* WMo3N2 in Imm2: DFT (PBEsol) (remark: doubtful: it includes the strain energy of another functional's geometry) formation energy -0.4 eV per atom
* Sn2PbSi5 in Cmm2, -1% equibiaxial strain in (001): DFT (r2SCAN) lattice constant a 8.164 Å, lattice constant b 8.281 Å, lattice constant c 5.981 Å, density 4.805 g/cm³, mean distance to the nearest neighbour 2.479 Å, shortest distance from Pb to its first shell of neighbours 2.609 Å
* SnGeBi4Te8, sheet, +3% uniaxial strain in its plane, at right angles to a shortest lattice vector: DFT (PBE) electron effective mass 0.11 electron masses
* MgAl2SiO6 in P-3m1: PBEsol+D3(BJ) hole mass (harmonic mean over directions) 1.253 m_e
* CaScFe4 in F-43m: MACE-MPA-0 (machine-learned potential) (remark: without LO-TO splitting) highest zone-center phonon 225 cm⁻¹
* PbSnO2 in P4mm: rev-vdW-DF2 volume 19 Å³ per atom
* 6H-cadmium(II) iodide in P-3m1, +3% equibiaxial strain in (0001): DFT-LDA computed smallest direct gap 1.895 eV; vs experimental value: CdI2 (P63mc): smallest direct gap = 3.8 eV (at an unstated temperature, by optical reflectivity, on a single crystal)
* TiMoN2 in P-6, +2% uniaxial strain along [11-20], other dimensions held: MS2 computed band gap 0.0 eV
* Ti2RuAl in P4/mmm: DFT (PBE) volume 15 Å³ per atom
* Ni3C in Pnma, +3.6% uniaxial strain along [001]: LDA (VWN) density of states within about 0.4 eV of the Fermi level 0.713 states/eV per atom
* Pb3Zr2HfO9 in Amm2: SevenNet-l3i5 (machine-learned potential) volume 15 Å³ per atom
* AgSn2 in Fm-3m: DFT-LDA bulk modulus 74 GPa
* Ga3V3N8 in P-6, -1.5% uniaxial strain along [0001]: DFT (PBEsol) (remark: doubtful) density of states within about 0.4 eV of the Fermi level 0.146 states/eV per atom
* TaNb2MoC3 in R3m: DFT (PBEsol) (remark: doubtful: it includes the strain energy of another functional's geometry) formation energy -0.6 eV per atom
* silicon dioxide (SiO2) in P6222, +2% equibiaxial strain in (10-10): SCAN computed smallest direct gap 6.224 eV; vs experimental value: unstrained SiO2 (P42/mnm): optical gap = 8.75 eV (single crystal, 290 K, optical absorption threshold)
* rubidium bisulfate (RbHSO4) in P21/c: DFT (PBEsol) bulk modulus 15 GPa